DFT results

We ran GGA-PBE on the (010) face of TaWSi4 (tantalum tungsten silicide) (Cmmm, #65) (film 15.9 angstroms in thickness) and found that its work function is 4.2 eV.
When the (010) surface of PtNiGeSi (Pmc21) (17.6 Å film) is calculated with GGA-PBEsol, the work function is 4.8 eV.
When the (11-20) face of Ru-Ni-Al compound RuNiAl6 (P-6m2, #187) (film 4.2 angstroms in thickness) is calculated with GGA-PBE, the work function is 4.5 eV.
When the (100) surface of TiW (Cmmm) (11.0 Å film) is calculated with GGA-PBEsol, the work function is 3.9 eV.
We ran r²SCAN on the (001) surface of RuPd2NiGe2 (P-4m2) (12.8 Å film) and found that its work function is 4.7 eV.
When the (110) surface of TiSi (Fm-3m) (8.9 Å film) is calculated with GGA-PBEsol, the work function is 4.5 eV.
When a 2D sheet of HfSnSe4 (hafnium tin selenide) (P2/m, #10) (N = 2 layers) is calculated with RPBE, the work function is 5.7 eV.
When the (110) surface of FeRu (P4/mmm) (7.3 Å film) is calculated with GGA-PBEsol (remark: doubtful), the work function is 5.0 eV.
When a trigonal Te(0001) slab (film 9.9 angstroms in thickness) is calculated with GGA-PBE, the work function is 4.3 eV. Experiment gives Te (A8, P3121) a work function of 4.73 eV (thermionic).
When a PdCoO2 delafossite(11-20) slab (film 8.6 angstroms in thickness) is calculated with PBEsol+U, the work function is 4.9 eV. In experiments on PdCoO2 (R-3m), the work function is 7.8 eV (single crystal, (0001) face, scanning tunnelling microscopy).
We ran r²SCAN on the (11-20) surface of Ni2SbAs (P-6m2) (9.4 Å film) and found that its work function is 4.8 eV.
We ran GGA-PBEsol on a GeSb2Se4(11-20) slab (R-3m, #166) (film 9.7 angstroms in thickness) and found that its work function is 4.9 eV.
We ran rev-vdW-DF2 on a HfTaCN(11-20) slab (R3m, #160) (film 4.7 angstroms in thickness) and found that its work function is 4.2 eV.
We ran GGA-PBEsol on a gamma-Ni(001) slab (film 5.2 angstroms in thickness) and found that its work function is 5.0 eV. Experimentally, it has a work function of 5.22 eV ((001) face).
When a LiB2C4(010) slab (Amm2, #38) (film 7.9 angstroms in thickness) is calculated with GGA-PBEsol, the work function is 5.9 eV.
We ran GGA-PBEsol on a (110) film of NbO (about 8 Å thick, with Ru for the outermost Nb) and found that its work function is 4.9 eV.
When the (100) face of V3B4 (vanadium boride) (Immm, #71) (film 4.4 angstroms in thickness) is calculated with GGA-PBEsol, the work function is 4.8 eV.
We ran PBE+D3 on the (010) face of CuZnS2 (copper zinc sulfide) (Pmc21, #26) (film 19.5 angstroms in thickness) and found that its work function is 5.7 eV.
We ran GGA-PBE on a (0001) film of Ti3In (about 7 Å thick, with Sn for the outermost In) and found that its work function is 4.2 eV.
We ran GGA-PBE on the (11-20) face of TaWN2 (tantalum tungsten nitride) (P-6m2, #187) (film 7.2 angstroms in thickness) and found that its work function is 4.2 eV.
We ran DFT-LDA on a sheet of ZrTiTe4 (P2/m) (2 layers) and found that its work function is 5.1 eV.
We ran WC on a rock-salt InN(001) slab (film 4.6 angstroms in thickness) and found that its work function is 4.3 eV.
When the (001) face of W-Al compound WAl12 (Im-3, #204) (film 7.5 angstroms in thickness) is calculated with GGA-PBEsol, the work function is 4.1 eV.
When an As(Se) center in a sheet of BiSbSeTe2 (1 in every 4 substituted) is calculated with GGA-PBE, the work function is 5.1 eV.
When the (110) surface of B2 RuAl (Pm-3m) (4.2 Å film) is calculated with GGA-PBE, the work function is 4.7 eV.
We ran r2SCAN+D3(BJ) on a Na(0001) slab (P63/mmc, #194) (film 9.3 angstroms in thickness) and found that its work function is 3.0 eV. Experimentally, Na (bcc, Im-3m) has a work function of 2.75 eV.
We ran GGA-PBEsol on a Pt2GeSi(010) slab (Pmc21, #26) (film 18.3 angstroms in thickness) and found that its work function is 4.6 eV.
We ran PBE+D3(BJ) on a Sn4C3Ge(11-20) slab (R3m, #160) (film 5.7 angstroms in thickness) (remark: doubtful) and found that its work function is 4.4 eV.
When a sheet of α-TiNI (Pmmn) (1 layer) is calculated with DFT-LDA, the work function is 5.5 eV.
When a 2D sheet of WMoTe4 (tungsten molybdenum telluride) (Pmn21, #31) (1L nanosheet) is calculated with DFT-LDA (remark: doubtful: the result may have an error that comes from the set-up or the analysis), the work function is 4.7 eV.
We ran GGA-PBEsol on a Ge3C(10-10) slab (P63mc, #186) (film 9.3 angstroms in thickness) and found that its work function is 4.8 eV.
We ran AM05 on a body-centered cubic Ta(001) slab (film 16.4 angstroms in thickness) and found that its work function is 3.8 eV. When the (001) surface of Ta (Im-3m) is measured, the work function is 4.15 eV (single crystal, (001) face).